Sb2O5 (space group C2/c) | revTPSS | unit-cell parameter a: 12.754 Å | unit-cell edge length b: 4.838 Å | c: 5.478 Å | unit cell parameter beta: 103.80 degrees [lab value: a = 12.65, b = 4.78, c = 5.42 Å (powder, X-ray diffraction, on the paper's own axes)]
MgMnSe₂ (space group R3m) | r2SCAN+rVV10 | √⟨u²⟩ per Cartesian component for Mg at 298 K: 0.130 Å | √⟨u²⟩ per Cartesian component for Mn at 298 K: 0.132 Å | √⟨u²⟩ per Cartesian component for Se at 298 K: 0.123 Å
La₂Mg₄CuAu (space group Amm2) | r2SCAN meta-GGA | electric field gradient Vzz at Au: 32.3 ×10²¹ V/m² | EFG asymmetry (Au): 0.02
Nb₂V₃Mn (space group R3̄m) | r2SCAN meta-GGA | mean spins by Hirshfeld partitioning (Mn): 0.87 μB
TiCo₂Zn (space group Fm3̄m) | r2SCAN+SOC | anisotropy constant K: -0.82 MJ/m³ | E_MCA: -0.12 meV per magnetic atom
Ca₂Pd₃GaGe₄ (space group P4̄m2) | r2SCAN meta-GGA | stiffness coefficient c44: 10.4 GPa
MnRhGa (space group P6₃/mmc) | r2SCAN+SOC | m_orb(Mn) for M ∥ c: 0.012 μB | m_orb(Ga) for M ∥ c: 0.001 μB | Mn orbital moment for magnetization along the a axis: 0.014 μB | Ga orbital moment for magnetization along the a axis: 0.003 μB
MnNi₄Rh (space group C2/m) | r2SCAN+SOC | Mn orbital moment for magnetization along the b axis: 0.013 μB | Rh orbital moment for magnetization along the b axis: 0.054 μB | m_orb(Mn) for M ∥ [3 0 4̄]: 0.020 μB | m_orb(Rh) for M ∥ [3 0 4̄]: 0.033 μB
Zr₆CrRu₅ (space group Immm) | r2SCAN+SOC | anisotropy constant K: 0.13 MJ/m³ | E_MCA: 0.16 meV per magnetic atom
SrZnC (space group C2/m) | r2SCAN meta-GGA | daylight transmission at 10 nm thickness: 53 %
Ba₂Mg₆RhZn (space group R3̄m) | r2SCAN meta-GGA | ΔEf: -0.18 eV per atom
Mn₄AuGeN₂ (space group P6̄m2) | r2SCAN meta-GGA | electric field gradient Vzz at Au: -7.36 ×10²¹ V/m² | EFG asymmetry (Au): 0.71 | unsigned quadrupole coupling constant (QCC) of Au: 97.3 MHz | highest NQR transition frequency for Au: 52.6 MHz